Calculated properties

When MnGaAl (Amm2) is calculated with DFT (PBEsol), the lattice constant a is 4.206 Å, the lattice constant b is 5.225 Å and the lattice constant c is 8.405 Å.
We ran r2SCAN meta-GGA on Ru incorporated on the Rh sublattice (site 2 of 3) in Sr2MgRh4As3 (C222) (1 out of 12) and found that its lattice constant a is 5.942 Å, its lattice constant b is 5.943 Å, its lattice constant c is 10.60 Å, its mean distance from the doped site to its 4 nearest neighbours is 2.473 Å and its change in volume per atom is -0.032 %.
When Cu5Zn2Al (I4/mmm) is calculated with r2SCAN meta-GGA, the lattice constant a is 3.735 Å, the lattice constant c is 14.05 Å, the density is 8.054 g/cm³, the mean distance to the nearest neighbour is 2.555 Å and the shortest distance between two atoms is 2.554 Å.
We ran r2SCAN meta-GGA on RbInMo2O8 (rubidium indium molybdate) (P-3m1) and found that its lattice constant a is 5.855 Å and its lattice constant c is 7.597 Å. When RbInMo2O8 (P-3m1) is measured, a = 5.817, c = 7.623 Å (diffraction).
When Y incorporated on the Ag sublattice in chalcopyrite silver aluminum disulfide (I-42d) (1 out of 10) is calculated with r2SCAN meta-GGA, the lattice constant a is 5.788 Å, the lattice constant c is 10.32 Å, the mean distance from the doped site to its 4 nearest neighbours is 2.689 Å and the change in volume per atom is 1.849 %.
When Fe4Pt5Pd (P4/mmm) is calculated with r2SCAN meta-GGA, the lattice constant a is 2.735 Å and the lattice constant c is 18.95 Å.
When Sn incorporated on the As sublattice in a sheet of Co2AsTe2 (1 out of 7) is calculated with r2SCAN meta-GGA, the lattice constant a is 3.638 Å, the height between the outermost atoms is 5.394 Å, the mean distance from the doped site to its 6 nearest neighbours is 2.567 Å and the change in area per atom is 1.136 %.
We ran r2SCAN meta-GGA on Ba2Mg2ScBi4 (C2/m) and found that its lattice constant a is 16.82 Å, its lattice constant b is 4.796 Å, its lattice constant c is 7.811 Å, its density is 6.716 g/cm³, its mean distance to the nearest neighbour is 3.042 Å and its β of the conventional cell is 109.1 °.
When Sn incorporated on the In sublattice in AuCuIn (I4mm) (11.1% Sn doping) is calculated with r2SCAN meta-GGA, the lattice constant a is 3.476 Å, the lattice constant c is 8.518 Å, the mean distance from the doped site to its 10 nearest neighbours is 2.852 Å and the change in volume per atom is 0.437 %.
We ran r2SCAN meta-GGA on Pb incorporated on the Sb sublattice in RhSbSe (P213) (1 out of 16) and found that its lattice constant a is 6.231 Å, its mean distance from the doped site to its 4 nearest neighbours is 2.709 Å and its change in volume per atom is 0.354 %.
We ran DFT (PBEsol) on Be substituting for Co in L10 CoPt (P4/mmm) (1 in 16) and found that its lattice constant a is 2.661 Å, its lattice constant c is 3.642 Å, its mean distance from the doped site to its 12 nearest neighbours is 2.630 Å and its change in volume per atom is -0.469 %.
We ran r2SCAN meta-GGA on CaPtP (P-6m2) and found that its lattice constant a is 4.035 Å, its lattice constant c is 4.244 Å, its density is 7.386 g/cm³, its mean distance to the nearest neighbour is 2.603 Å and its shortest distance between two atoms is 2.329 Å.
When NaCdVO4 (Cmcm) is calculated with HSE06 hybrid DFT, the lattice constant a is 5.846 Å, the lattice constant b is 9.154 Å and the lattice constant c is 7.037 Å. Measurements on it find a = 5.788, b = 9.125, c = 6.99 Å (diffraction, on the paper's own axes).
We ran r2SCAN+D3(BJ) on Sn incorporated on the Ge sublattice in GeS2 (germanium disulphide) (P42/nmc) (1 out of 8) and found that its lattice constant a is 3.508 Å, its lattice constant c is 11.05 Å, its mean distance from the doped site to its 4 nearest neighbours is 2.395 Å and its change in volume per atom is 2.270 %.
We ran r2SCAN meta-GGA on Mn incorporated on the Cu sublattice in MgCuSb (Pnma) (1 out of 8) and found that its lattice constant a is 7.354 Å, its lattice constant b is 4.272 Å, its lattice constant c is 7.554 Å, its mean distance from the doped site to its 9 nearest neighbours is 2.841 Å and its change in volume per atom is 1.292 %.
We ran r2SCAN meta-GGA on Hf3Zn2In (P4/mmm) and found that its lattice constant a is 3.039 Å, its lattice constant c is 12.29 Å, its density is 11.43 g/cm³, its mean distance to the nearest neighbour is 2.891 Å and its shortest distance between two atoms is 2.855 Å.
We ran r2SCAN meta-GGA on SrNi2F6 (P-31m) and found that its lattice constant a is 5.233 Å and its lattice constant c is 5.244 Å.
We ran r2SCAN meta-GGA on Ta incorporated on the Nb sublattice in TiNbCN (I41md) (1 out of 8) and found that its lattice constant a is 4.360 Å, its lattice constant c is 8.786 Å, its mean distance from the doped site to its 6 nearest neighbours is 2.181 Å and its change in volume per atom is -0.060 %.
When LaMnF5 (C2/c) is calculated with HSE06 hybrid DFT (remark: not the ground state), the lattice constant a is 9.516 Å, the lattice constant b is 6.988 Å and the lattice constant c is 8.059 Å.
When Ni incorporated on the Cu sublattice in NpCu2Ge2 (I4/mmm) (1 out of 10) is calculated with DFT (PBEsol), the lattice constant a is 3.997 Å, the lattice constant c is 10.16 Å, the mean distance from the doped site to its 4 nearest neighbours is 2.348 Å and the change in volume per atom is -0.516 %.
We ran DFT (PBEsol) on UBi2 (uranium dibismuthide) (P4/nmm) (remark: not the ground state) and found that its lattice constant a is 4.411 Å and its lattice constant c is 8.791 Å. Experiment gives UBi2 (P4/nmm) a = 4.445, c = 8.908 Å (tetragonal).
We ran r2SCAN meta-GGA on NaBC (P-6m2) and found that its lattice constant a is 2.806 Å, its lattice constant c is 4.164 Å, its density is 2.679 g/cm³, its mean distance to the nearest neighbour is 1.959 Å and its mean distance from Na to its 18 nearest neighbours is 2.694 Å.
When Cd at a substitutional site in Al (aluminium) (I4/mmm) (1 out of 36) is calculated with r2SCAN meta-GGA, the lattice constant a is 2.820 Å, the lattice constant c is 4.042 Å, the mean distance from the doped site to its 12 nearest neighbours is 2.884 Å and the change in volume per atom is 1.279 %.
We ran r2SCAN meta-GGA on Mg substituting for In in Zr2InC (R-3m) (1 in 7) and found that its lattice constant a is 3.355 Å, its lattice constant c is 22.66 Å, its mean distance from the doped site to its 12 nearest neighbours is 3.265 Å and its change in volume per atom is 0.190 %.
We ran r2SCAN meta-GGA on W5Mo (P4/mmm) and found that its lattice constant a is 3.163 Å, its lattice constant c is 9.509 Å, its density is 17.72 g/cm³, its mean distance to the nearest neighbour is 2.740 Å and its shortest distance between two atoms is 2.738 Å.
We ran r2SCAN meta-GGA on Ag5Al4 (I4/mmm) and found that its lattice constant a is 8.720 Å and its lattice constant c is 3.883 Å.
When Sb substituting for Ge in Rb2CdGe (Cmcm) (1 in 8) is calculated with r2SCAN meta-GGA, the lattice constant a is 11.04 Å, the lattice constant b is 8.537 Å, the lattice constant c is 6.395 Å, the mean distance from the doped site to its 2 nearest neighbours is 2.814 Å and the change in volume per atom is 0.879 %.
We ran r2SCAN meta-GGA on Mo incorporated on the Hf sublattice (14-fold site) in Hf3AlN (Cmcm) (1 out of 18) and found that its lattice constant a is 3.289 Å, its lattice constant b is 11.36 Å, its lattice constant c is 8.780 Å, its mean distance from the doped site to its 2 nearest neighbours is 2.227 Å and its change in volume per atom is -1.255 %.
We ran HSE06 hybrid DFT on AcLa2O4I (P4/mmm) and found that its lattice constant a is 4.181 Å, its lattice constant c is 9.967 Å, its density is 6.631 g/cm³, its mean distance to the nearest neighbour is 2.538 Å and its mean distance from I to its 20 nearest neighbours is 3.979 Å.
We ran r2SCAN meta-GGA on Zn2Al3 (P-3m1) and found that its lattice constant a is 2.794 Å and its lattice constant c is 11.43 Å.
When Mo4Cr (I4/m) is calculated with r2SCAN meta-GGA, the lattice constant a is 6.923 Å, the lattice constant c is 3.098 Å, the density is 9.747 g/cm³, the mean distance to the nearest neighbour is 2.660 Å and the shortest distance between two atoms is 2.660 Å.
When Al5Sb3Te3 (Pm) is calculated with r2SCAN meta-GGA, the lattice constant a is 4.298 Å, the lattice constant b is 12.91 Å and the lattice constant c is 6.165 Å.